Simulation summary

compound, symmetry, system, method, remark, result, expt.
a-Si3N4 with an areal density of 4.3 per nm² for NH2 and 4.3 per nm² for NH, -, "MoCl5 adsorbed on a full inhibitor layer of acetylacetone (enol) (bound by Hacac + NH2* → C5H7O2* + NH3; 3.4 per nm²), 1.16 nm² supercell", transition-state theory on r2SCAN+rVV10, not checked against measurements; one patch of a glass that a learned potential made; the slab has a lower form; with estimated vibrations, Arrhenius activation energy of molecular desorption (400 °C) 1.45 eV; log10 of the prefactor of molecular desorption in s⁻¹ (400 °C) 19.1; log10 of the rate constant of molecular desorption in s⁻¹ (250 °C) 5.1; log10 of the rate constant of molecular desorption in s⁻¹ (400 °C) 8.2; log10 of the rate constant of molecular desorption in s⁻¹ (550 °C) 10.2, -
tungstenite (tungsten disulfide), P6_3/mmc, Al(W) defect, r2SCAN+rVV10 with HSE06 band edges, a lower state may be missing; the carriers may be the host's own; this method missed its lab check on levels, zero phonon line (electron capture at charge 0) 1.21 eV; relaxation energy (electron capture at charge 0) 0.06 eV; emission width at 300 K (electron capture at charge 0) 0.13 eV, -
α-Al2O3, R-3c, "Zr on Al's site, charge +1, no free-carrier scattering, 1e20 defects/cm³, averaged over directions", r2SCAN + T-matrix and Boltzmann transport, this method missed its lab check on dopants that give free carriers; the defect's scattering is probably a little low, lattice thermal conductivity at 200 K 46.5 W/(m K); lattice thermal conductivity at 400 K 21.4 W/(m K); lattice thermal conductivity at 600 K 14.7 W/(m K), -
GaN, F-43m, "Zr on Ga's site at the intrinsic stacking fault on (111), charge +1", DFT (r2SCAN), -, Bader charge of Zr (on the site nearest the fault plane) 2.32 e; distance from Zr to its nearest atom (on the site nearest the fault plane) 2.054 Å; Bader charge of Zr (far from the fault) 2.30 e; distance from Zr to its nearest atom (far from the fault) 2.052 Å, -
α-cristobalite SiO2(101) surface with a single-silanol density of 4.9 nm⁻², -, "reaction O-Sn(NMe2)3* + NH3 → O-Sn(NH2)(NMe2)2* + HNMe2 (co-reactant's ligand exchange; following O-H* + Sn(NMe2)4 → O-Sn(NMe2)3* + HNMe2; the grafted Sn is bonded to one O of the surface), 1.63 nm² surface cell", r2SCAN+rVV10, -, length of the new Sn-N bond in the product 2.03 Å; length of the new H-O bond in the product 0.99 Å, -
CuAu-I ordered In0.5Ga0.5As, P-4m2, "V(Ga) defect, In and Ga in alternate (001) planes (the real alloy is mostly random), charge -3, atom: As with 1 Ga at 2.43 Å and 2 In at 2.60 Å, 2.2 Å from the defect", HSE06 ΔSCF on r2SCAN geometries, such values missed their lab check; one k-point can split like atoms by about 0.3 eV, core-level As 3d binding-energy shift (relative to the perfect crystal) -1.20 eV, -
the gas-phase reaction InCl2(hfac) → InCl2 + hfac, -, hfac: hexafluoroacetylacetonato, r2SCAN-D4//PBE0-D3(BJ), not checked against measurements, bond dissociation enthalpy at 298 K 356.5 kJ/mol, -
tantalum (Ta), Im-3m, -, DFT (PBEsol), -, volume 17.7 Å³/atom, volume 18.06 Å³/atom (diffraction)